DFT-PBEsol run on baddeleyite-type titania (P2_1/c, no. 14), +3% biaxial strain in the (100) plane finished: atomic volume = 10.0 Å3/atom [experiment: unstrained TiO2 (P21/c): volume 8.68 Å³/atom (diffraction)]